First-principles data

1. ordered GeS₀.₂₅Se₀.₇₅ (Pmm2, no. 25): PBE0@PBE calculated Eg 1.38 eV [measured: GeS0.25Se0.75 (alloy, Pnma): band gap = 1.27 eV (nanostructure, diffuse reflectance)]
2. ordered Sc₀.₅In₀.₅N (Cmmm, no. 65): PET-OMat-S (machine-learned potential) K0 179 GPa
3. TaW₂MoN₄ (Amm2, no. 38): PW91 calculated Eg 0.00 eV
4. ScAgS₂ (R3m, no. 160), under +4.5% shear between [0001] and [112̄0]: DFT-PBE calculated lowest direct bandgap 1.891 eV
5. ordered In₁.₅Ga₀.₅O₃ (R3, no. 146), -2% biaxial strain parallel to (0001): HSE06@PBE calculated Eg 3.07 eV
6. CsPbICl₂ (P4/mmm, no. 123): DFT (r2SCAN) volume 41.4 A^3/atom
7. HfSnO₄ (P2₁2₁2, no. 18): DFT (r2SCAN) (remark: doubtful) mh* (harmonic average over directions) 2.381 m0
8. MgSnTa₂O₈ (Amm2, no. 38): DFT-PBE mh* (harmonic average over directions) 1.519 m0
9. hcp K (P63/mmc): DFT (LDA) density of states within about 0.2 eV of the Fermi energy 0.766 states/eV per atom, mean Fermi speed 7.733 10⁵ m/s
10. ordered W₀.₅Mo₀.₅Te₂ (Pmmn, no. 59), uniaxially strained by +1.5% along [001]: rVV10 unit-cell edge length a 3.588 Å, b 14.19 Å, cell length c 6.328 Å, density ρ 8.148 g/cm^3, average nearest-neighbor distance 2.767 Å, minimum distance from Mo to its nearest neighbors 2.765 Å
11. In₂GaSbAs₂ (Cm, no. 8): PET-OMat-S (machine-learned potential) G_VRH 25.44 GPa, Hill-averaged Young's modulus 64.53 GPa, ν (Hill average) 0.268, Vickers hardness HV from an empirical formula 3.841 GPa, aggregate compressional wave velocity VP 3.886 km s⁻¹, S-wave velocity of the polycrystalline material 2.186 km s⁻¹
12. ZrSe2 (P-3m1), -1% uniaxial strain along [1-100]: hybrid DFT (HSE06) (remark: doubtful: the step to a band edge, which was taken from another method's bands, may not hold here) calculated lowest direct bandgap 1.633 eV [measured: unstrained ZrSe2 (P-3m1): smallest direct gap = 1.61 eV]